DFT results

compound; symmetry; case; expt.; method; remark; result
Co3Pd; P-6m2; -; -; revPBE; -; "N(E) within ~0.2 eV of EF 0.959 states/eV per atom; Fermi velocity averaged over the Fermi surface 3.032 10⁵ m/s; spin polarization near EF -67.85 %; maximum spin magnetic moment on a single atom 1.799 Bohr magnetons"
stannite Cu2HgSiTe4; I-42m; -; -; PBE+D3; -; mean atomic volume 28.1 Å³ per atom
CdZn2Se3; Cm; Cm order; -; Stillinger-Weber (force field); -; mean atomic volume 24.3 Å³ per atom
LiZnP; F-43m; -; volume 16.08 Å³/atom (diffraction); LDA; -; mean atomic volume 14.7 Å³ per atom
Pt3IrSi4; Pm; +1.5% biaxial strain in the (001) plane; -; PBE; -; mean atomic volume 15.3 Å³ per atom
Cs2MgNiF6; P4/mmm; -; -; PBE+U; -; magnetic moment 0.00 μB per atom
Al2SeS; P-6m2; -; -; PBE+D3(BJ); doubtful; cell parameter along the c axis 16.04 Å
double perovskite barium yttrium tantalate; Fm-3m; -2% uniaxial strain along [110]; unstrained Ba2YTaO6 (Fm-3m): band gap 4.6 eV (powder, diffuse reflectance); r2SCAN; -; calculated E_gap 3.82 eV
Y2ScInN4; Cmme; -; -; PET-OMat-S+D3(BJ) (machine-learned potential); -; K0 166 GPa
MnP-type platinum monogermanide; -; -; band gap 0 eV (B31, a metal, no gap); LDA (VWN); -; calculated E_gap 0.00 eV
Cs2NiP2; Cmcm; -; -; PBE; -; maximum spin magnetic moment on a single atom 0.000 Bohr magnetons
hafnium zirconate; P-4m2; -2% biaxial strain in the (001) plane; -; PET-OMat-S (machine-learned potential); -; "elastic strain energy 16.19 meV per atom; mean in-plane stress σ∥ (positive = tensile) -11.63 GPa"
W4S7Se; P3m1; -; -; rev-vdW-DF2; -; "unit cell dimension a 3.186 Å; cell parameter along the c axis 24.97 Å; density ρ 7.859 g/cm³; mean distance to the closest neighbouring atom 2.428 Å; min. S–1NN distance 2.413 Å; distance from S to its farthest first-shell neighbor 2.420 Å"
Ba2ZrPbO6; P4/mmm; -; -; WC; doubtful; harmonic average of the effective mass of holes over crystal directions 1.193 m_0
Sc2Pt3Si2; Pbam; +1.5% biaxial strain in the (010) plane; Sc2Pt3Si2 (Pbam): a = 6.349, b = 8.68, c = 4.032 Å (298 K, diffraction, on the paper's own axes); PBE; -; "unit cell dimension a 6.511 Å; unit-cell parameter b 8.654 Å; cell parameter along the c axis 4.128 Å; density ρ 10.44 g/cm³; mean distance to the closest neighbouring atom 2.549 Å; min. Pt–1NN distance 2.412 Å"
ilmenite-type magnesium metagermanate; -; -; -; r2SCAN; -; effective mass of electrons 0.37 m_0